HSE gives Ge2OF5 (C2/m) a calculated band gap of 4.60 eV.
PBE0@PBE gives wurtzite ZnS (P63mc) a calculated band gap of 4.21 eV. Measurements on it find a band gap of 3.91 eV (2H, 2 K, gap at Gamma).
PBE0@PBE gives B4 MgS a calculated band gap of 5.20 eV.
LDA gives TiAs (Fm-3m) (under biaxial strain of -3% in the (001) plane) a calculated band gap of 0.00 eV. In the lab, unstrained TiAs (P63/mmc) shows a band gap of 0 eV (metallic, no gap).